1. C₂GeSi₃ (P3m1, #156): LDA volume 13 Å³/atom
2. Ag₂AlLi (P4/mmm, #123), +1.5% (001) biaxial strain: r2SCAN volume 16 Å³/atom; vs expt.: unstrained Ag2AlLi (Fm-3m): volume = 15.74 Å³/atom (diffraction)
3. Al2CS (P3m1), -2.4% biaxial strain in the (11-20) plane: PBEsol+D3 volume 15 Å³/atom
4. Ge₃N₈Si₃ (Pm, #6), -2.25% (001) biaxial strain: r2SCAN volume 11 Å³/atom
5. GeSi2 (P3m1), +1% uniaxial strain along [0001]: LDA volume 20 Å³/atom
6. Ba₃O₄Sr (Pm-3m, #221): PET-OMat-S+D3(BJ) (machine-learned potential) volume 21 Å³/atom
7. BePb₄SSe₄ (I4mm, #107): PET-MAD-S 1.6 (machine-learned potential) volume 28 Å³/atom
8. Cd4S3Se (R3m): Stillinger-Weber (force field) volume 26 Å³/atom
9. cubic SrHfO3 (Pm-3m): PET-OMat-S (machine-learned potential) volume 14 Å³/atom
10. Sn2HfSiO8 (Cmm2): SevenNet-0 (machine-learned potential) volume 11 Å³/atom
11. PbZnTe2 (R3m): PBEsol volume 35 Å³/atom
12. rock-salt GaAs (Fm-3m): GFN1-xTB (tight binding) volume 20 Å³/atom; vs expt.: GaAs (F-43m): volume = 22.59 Å³/atom (diffraction)